First-principles data

| Crystal | Symmetry | Case | Functional | Result | observed |
|---|---|---|---|---|---|
| monoclinic AgPS3 | C2/m | - | PBE | energy of formation -0.17 eV/atom | - |
| orthorhombic Cl11CsNb4 | Pmma | - | r2SCAN+rVV10 | volume 23.3 Å³/atom | volume = 23.32 Å³/atom (diffraction) |
| GdRh2Al3 | P6/mmm | - | r2SCAN | volume 17.2 Å³/atom | - |
| hexagonal FeO6RbSe2 | P63mc | - | r2SCAN+U | density 3.77 g/cm³ | - |
| Rb2OsF6 | P-3m1 | - | r2SCAN+rVV10 | largest atomic moment 0.99 μB; magnetisation 0.00 T; lead of parallel spins over the best other order -1 meV per magnetic atom | - |
| orthorhombic B2PtV2 | Cmmm | - | r2SCAN | energy of formation -0.73 eV/atom | - |
| hexagonal tungsten carbide | P-6m2 | - | r2SCAN | density 15.62 g/cm³; energy above competing phases -173 meV/atom; states at Fermi level 0.137 per eV per atom | density = 15630 kg/m³ (hexagonal) |
| Li47N11Te7 | Cm | - | HSE06 | theoretical least direct gap 3.19 eV | - |
| monoclinic MgO3V | C2/m | - | r2SCAN+U | density 3.18 g/cm³; energy above competing phases 48 meV/atom | - |
| Y2Si2O7 | Pnma | - | r2SCAN | density 4.09 g/cm³; cohesive energy 6.91 eV/atom | Y2Si2O7 (phase not stated): density = 4.06 g/cm³ |
| rhombohedral BMnO3 | R-3 | element: Mn | PBEsol+U+V (U and V by linear response) | largest moment of an atom by PBEsol+U+V 4.27 μB | - |
| rhombohedral silver niobate (AgNbO3) | R3c | - | r2SCAN | density 6.73 g/cm³; energy above competing phases 15 meV/atom; cohesive energy 5.64 eV/atom | AgNbO3 (perovskite type): density = 6.782 g/cm³ (X-ray cell volume) |
| tetragonal Be2KPS | I4mm | - | r2SCAN | net moment 0.00 μB/atom | - |
| hexagonal C3GaTa4 | P63/mmc | - | r2SCAN | density 13.58 g/cm³; energy above competing phases -8 meV/atom; cohesive energy 7.85 eV/atom; states at Fermi level 0.30 per eV per atom | - |
| tetragonal La3SbSe3 | P4/nmm | - | r2SCAN+rVV10 | net moment 0.00 μB/atom | - |
| monoclinic BeNi4W | C2/m | - | r2SCAN | density 10.79 g/cm³; energy above competing phases 138 meV/atom; cohesive energy 5.12 eV/atom; states at Fermi level 0.47 per eV per atom | - |
| tetragonal EuLaSi4 | I-4m2 | - | r2SCAN | theoretical band gap 0.00 eV | - |
| trigonal Br2Cu2La3 | P-3m1 | - | r2SCAN | net moment 0.00 μB/atom | - |
| trigonal thallium(I) selenide (Tl2Se) | P31m | - | HSE06 | theoretical least direct gap 1.48 eV; theoretical band gap with spin-orbit coupling 1.02 eV | - |
| rhombohedral Ba3Cs4Mg10P10 | R-3m | - | LAK | density 3.21 g/cm³; energy above competing phases 70 meV/atom | - |
| monoclinic AsCa2Te4Tl | Cm | - | r2SCAN | volume 32.4 Å³/atom | - |
| YPb | Pm-3m | - | PBE | energy of formation -0.41 eV/atom | - |
| orthorhombic Al2Si4TiZr2 | Cmcm | - | PBE | volume 16.6 Å³/atom | - |
| monoclinic CuLa2O6Sn | P21/c | - | r2SCAN | largest atomic moment 0.54 μB; magnetisation 0.00 T; lead of parallel spins over the best other order -110.3 meV per magnetic atom | - |